Simulation summary

Experiment gives ScPb2NbO6 (alloy, Pm-3m) a band gap of 3.2 eV (optical absorption edge). Calculations on ScPb2NbO6 in Amm2 with hybrid DFT (HSE06) yield a theoretical band gap of 3.86 eV. With DFT (PBE), we obtain for YLuAl2O6 in P21/c a theoretical band gap of 2.94 eV. With DFT (PBE), we obtain for InAl3O6 in R3 (+2.4% biaxial strain in the (0001) plane) a theoretical band gap of 3.38 eV. With rev-vdW-DF2, we obtain for InGa2P2As in P3m1 a theoretical band gap of 0.00 eV. With DFT (PBEsol), we obtain for Ti5VO10 in Amm2 (+3% biaxial strain in the (001) plane) a theoretical band gap of 0.00 eV. Experiment gives InTe (I4/mcm) a band gap of 0.22 eV (polycrystal, optical absorption). Calculations on tetragonal InTe in I4/mcm with WC yield a theoretical band gap of 0.00 eV. Calculations on CoNi₂RuSi₈ in #8 (+2% uniaxial strain along [100]) with DFT (PBEsol) yield a theoretical band gap of 0.00 eV. With PBE+rVV10L, we obtain for AsCo₂KSb in #107 a theoretical band gap of 0.00 eV. Calculations on β-lithium aluminum hydride (+2% uniaxial strain along [001]) with LAK yield a theoretical band gap of 4.93 eV. Calculations on Ga₂In₆STe₇ in #38 with hybrid DFT (HSE06) yield a theoretical band gap of 0.37 eV. With DFT (PBE), we obtain for ZrZn3 in C2/m (on the lattice of ZrAl3) a theoretical band gap of 0.00 eV. Calculations on ordered CdSe₀.₅Te₀.₅ in #156 with DFT (PBE) (remark: doubtful: the gap is so narrow that the bands may be crossed or inverted) yield a theoretical band gap of 0.14 eV.